ZrFe5Si3 [P21/m], (10-2) surface
functional: r2SCAN
surface formation energy: 2.17 J/m2

Ge<sub>2</sub>TeSe [R-3m, #166]
functional: r2SCAN
magnetic moment per atom: 0.00 μB/atom

LiSrSb [Pnma, #62]
functional: r2SCAN
crystallographic density D<sub>x</sub>: 4.35 g/cm³
ΔE vs. competing phases: -79 meV/atom
E<sub>coh</sub>: 3.11 eV/atom

LaAlSi<sub>2</sub> [P-3m1, #164]
functional: the RPA on the volume (on r2SCAN's orbitals)
V<sub>0</sub> (RPA): 21.56 Å³/atom
experimental value: volume 21.80 Å³/atom (diffraction)